[MACE-MPA-0+D3(BJ) (machine-learned potential)] Sn₂PtS₂Se₄ (Cm): VRH shear modulus G = 21.34 GPa, aggregate Young's modulus Y (VRH) = 54.53 GPa, VRH Poisson's ratio = 0.278
[SevenNet-l3i5+D3(BJ) (machine-learned potential)] In₅Al₂NP₆ (Cm): VRH shear modulus G = 32.53 GPa, aggregate Young's modulus Y (VRH) = 84.47 GPa, VRH Poisson's ratio = 0.298, empirical-model Hv = 4.913 GPa
[PET-OMat-S (machine-learned potential)] MnAgZn (P4/nmm): VRH shear modulus G = 42.55 GPa, aggregate Young's modulus Y (VRH) = 112.4 GPa, second-order elastic constant C11 = 161.6 GPa, second-order elastic constant C12 = 78.43 GPa, second-order elastic constant C13 = 89.26 GPa, second-order elastic constant C33 = 114.6 GPa
[DFT-r2SCAN] MgCu₂SiSTe₃ (Cm): VRH shear modulus G = 24.44 GPa, aggregate Young's modulus Y (VRH) = 64.24 GPa, VRH Poisson's ratio = 0.314, polycrystalline longitudinal sound velocity = 4.293 km s⁻¹, polycrystalline shear wave velocity = 2.235 km s⁻¹, Debye temperature from elastic wave velocities = 253.9 K
[SevenNet-0 (machine-learned potential)] Pr2Ag2O5 (C2/m): VRH shear modulus G = 30.75 GPa, aggregate Young's modulus Y (VRH) = 81.75 GPa, maximum phonon frequency at Γ (simulation cell) = 482.4 cm-1, VRH Poisson's ratio = 0.329, polycrystalline longitudinal sound velocity = 4.181 km s⁻¹, polycrystalline shear wave velocity = 2.109 km s⁻¹
[DFT-HSE06] Gd2S3-type Y₂O₃: VRH shear modulus G = 73.39 GPa, aggregate Young's modulus Y (VRH) = 189.5 GPa, VRH Poisson's ratio = 0.291, polycrystalline longitudinal sound velocity = 6.505 km s⁻¹, polycrystalline shear wave velocity = 3.530 km s⁻¹, Debye temperature from elastic wave velocities = 502.2 K; vs experiment: Y2O3 (Ia-3): shear modulus 67 GPa, Young's modulus 176 GPa (polycrystal, compiled measured moduli), Poisson's ratio 0.3, transverse speed of sound 3.67 km/s (polycrystal, 99.99% dense, ultrasonic pulse-echo); Y2O3 (bixbyite, Ia-3): Debye temperature 460 K; Y2O3 (cubic, Ia-3): longitudinal speed of sound 6.66 km/s (polycrystal, 298 K, resonance)
[DFT-r2SCAN] zinc lead selenide ZnPb₃Se₄ (Pm3̄m): VRH shear modulus G = 28.55 GPa, aggregate Young's modulus Y (VRH) = 72.78 GPa, VRH Poisson's ratio = 0.274, polycrystalline longitudinal sound velocity = 3.463 km s⁻¹, polycrystalline shear wave velocity = 1.931 km s⁻¹, Debye temperature from elastic wave velocities = 212.9 K
[MACE-MPA-0 (machine-learned potential)] barium cobalt nickel phosphide BaCoNiP₂ (I4̄m2): VRH shear modulus G = 42.19 GPa, aggregate Young's modulus Y (VRH) = 108.6 GPa, second-order elastic constant C11 = 162.3 GPa, second-order elastic constant C12 = 35.29 GPa, second-order elastic constant C13 = 64.13 GPa, second-order elastic constant C33 = 113.9 GPa
[MACE-MPA-0 (machine-learned potential)] intermetallic BaPt₂Al₂ (P4/nmm): VRH shear modulus G = 24.53 GPa, aggregate Young's modulus Y (VRH) = 66.51 GPa, second-order elastic constant C11 = 121.3 GPa, second-order elastic constant C12 = 38.75 GPa, second-order elastic constant C13 = 67.22 GPa, second-order elastic constant C33 = 103.2 GPa
[MACE-MPA-0+D3(BJ) (machine-learned potential)] ordered Si₀.₂₅Ge₀.₇₅S₂ (I4̄2m): VRH shear modulus G = 11.52 GPa, aggregate Young's modulus Y (VRH) = 29.12 GPa, maximum phonon frequency at Γ (simulation cell) = 516.6 cm-1, E_mix (ref. GeS₂ and SiS₂, both P42/nmc) = -4.073 meV/atom, VRH Poisson's ratio = 0.264
[DFT-PBEsol] Be3Mn4Si3O12S (P-43n) (remark: not the ground state): VRH shear modulus G = 43.56 GPa, aggregate Young's modulus Y (VRH) = 116.9 GPa, second-order elastic constant C11 = 170.0 GPa, second-order elastic constant C12 = 100.0 GPa, second-order elastic constant C44 = 50.42 GPa, max. atomic spin moment ms = 4.137 μ_B
[SevenNet-0+D3(BJ) (machine-learned potential)] HfSn4Se10 (P-3m1) (remark: doubtful: it relaxed to a cell whose proportions differ from the given one's by over 8%): VRH shear modulus G = 15.11 GPa, aggregate Young's modulus Y (VRH) = 39.91 GPa, second-order elastic constant C11 = 88.97 GPa, second-order elastic constant C12 = 36.92 GPa, second-order elastic constant C13 = 20.27 GPa, second-order elastic constant C33 = 37.94 GPa